{"formula": "Tl2SnP2S6", "sg": "P-3m1", "xc": "r2SCAN+rVV10", "density [g/cc]": 4.89, "formation energy with respect to competing phases [meV per atom]": 32, "crystal binding energy relative to isolated atoms [eV per atom]": 3.48}
{"formula": "Mn2Fe5Al(10-14) surface", "sg": "R-3m", "xc": "r²SCAN", "surface formation energy [J m-2]": 1.91}
{"formula": "InGeSe3", "sg": "R-3", "case": "temperature: 300, grain: 20", "xc": "r2SCAN+rVV10", "c-axis κ_lat at 300 K from first-principles Boltzmann transport (r²SCAN) [W/(m K)]": 1.20}
{"formula": "SrBiO3", "sg": "P21/c", "xc": "AMSET without the carriers' screening of phonons (r2SCAN's bands fitted to HSE06's, with spin-orbit coupling)", "Fröhlich scattering fraction for holes in the impurity-free crystal at 600 K [%]": 97, "p-type power factor anisotropy at 600 K (AMSET, best-axis peak over worst-axis value at the same doping)": 1.4, "AMSET best-axis power factor S²σ at optimal hole doping at 600 K [μW/(cm K²)]": 11.6, "σ (p = 10¹⁹ cm⁻³, 600 K, AMSET) [S/cm]": 8, "AMSET-calculated mobility at 600 K for a hole concentration of 10¹⁹ cm⁻³ [cm² V⁻¹ s⁻¹]": 5}
{"formula": "PdTeI", "sg": "P42/mmc", "xc": "Meep, on r2SCAN+rVV10", "polarization extinction ratio (PER) of the wire grid at 248 nm [dB]": 9.6, "wire-grid polarizer transmittance at 248 nm [%]": 50}
{"formula": "Mg2ZnS3", "sg": "Cc", "case": "temperature: 300, mass of: Zn, mass: 24.3", "xc": "Boltzmann equation in r2SCAN+rVV10, with Zn's mass set to 24.3", "four-phonon contribution to the total scattering rate of heat-carrying phonons at 300 K with one element's mass modified (BTE, r2SCAN) [%]": 12.4, "Λ50 at 300 K (phonon BTE, r2SCAN, mass of one element changed) [nm]": 80.0, "κL along a at 300 K (BTE, r2SCAN, one element's mass modified) [W/(m K)]": 28.95, "b-axis lattice thermal conductivity at 300 K (BTE, r2SCAN) with the atomic mass of one element changed [W/(m K)]": 26.20, "phonon thermal conductivity in the c direction at 300 K from the BTE with r2SCAN force constants and one element assigned a different mass [W/(m K)]": 28.36}
{"formula": "PtTe5", "sg": "P2/m", "xc": "r²SCAN", "bulk modulus B [GPa]": 35}
{"formula": "Sc2CrC3", "sg": "Pbam", "xc": "r²SCAN", "width of the hyperbolic energy window [eV]": 0.00, "chroma C*": 6, "CIELAB L*": 69.2, "color coordinate a*": 1, "b* (yellowness/blueness)": 6, "lowest plasma energy ħω_p over all polarisations [eV]": 1.78}
{"formula": "3R-ZIS", "measured": "band gap = 2.86 eV (single crystal, optical absorption at room temperature)", "xc": "HSE", "calculated band gap Eg [eV]": 1.10}
{"formula": "Nb3Se4", "sg": "P63/m", "xc": "LDA", "net magnetization [μB/atom]": 0.00}
{"formula": "ilmenite-type zinc metatitanate", "sg": "R-3", "xc": "r2SCAN+U+rVV10", "bulk modulus B [GPa]": 199}
{"formula": "LaCoN3", "sg": "P21/c", "xc": "r²SCAN", "volume [Å3/atom]": 13.0}
{"formula": "A15 V3Sb(321) surface", "xc": "r²SCAN", "surface formation energy [J m-2]": 2.31}
{"formula": "InGe3C3N", "sg": "Pm", "xc": "r²SCAN", "volume [Å3/atom]": 12.7}
{"formula": "Sn2TeSe(102) surface", "sg": "Pm", "xc": "r2SCAN+rVV10", "surface formation energy [J m-2]": 0.34}
{"formula": "Al4SiC4", "sg": "P63mc", "xc": "r2SCAN, without spin-orbit coupling, over all directions", "CBM effective mass [m_e]": 0.34}
{"formula": "HoNiSb2", "sg": "P4/nmm", "xc": "r²SCAN", "ratio of the second-largest to the largest principal plasma energy": 1, "solar absorption efficiency of a flat surface [%]": 39, "visible light transmission (VLT) at 10 nm film thickness [%]": 37, "−Re(ε)/Im(ε) at a wavelength of 633 nm": 0.28, "reflectivity R(λ = 633 nm) [%]": 49, "ΔR between polarizations at 633 nm [points]": 29}
{"formula": "MnFe2Cl8", "sg": "C2/m", "xc": "r2SCAN+U+rVV10", "volume [Å3/atom]": 23.0}
{"formula": "Mg7Au2Sn", "sg": "R-3m", "xc": "r²SCAN", "shear modulus [GPa]": 8, "elastic modulus [GPa]": 23}
{"formula": "chalcopyrite AgGaSe2", "sg": "I-42d", "xc": "DD-r2SCANH with spin-orbit coupling", "DD-r²SCANH direct–fundamental gap difference Eg,dir − Eg [eV]": 0.00}
{"formula": "Ba5In2Sb6", "sg": "Pbam", "xc": "r2SCAN+rVV10", "volume [Å3/atom]": 38.0}
{"formula": "CuTaO3", "sg": "R-3c", "xc": "r2SCANh", "static relative permittivity": 228.7}
{"formula": "In2GeS", "sg": "I-42d", "xc": "r2SCAN+rVV10", "maximum directional lattice thermal conductivity at 300 K from the Boltzmann transport equation with r2SCAN [W/(m K)]": 8.57}
{"formula": "Ca2CdAs2", "sg": "Cmc21", "measured": "band gap = 1.0 eV (UV/vis absorption)", "xc": "HSE06+D3", "calculated band gap Eg [eV]": 1.49}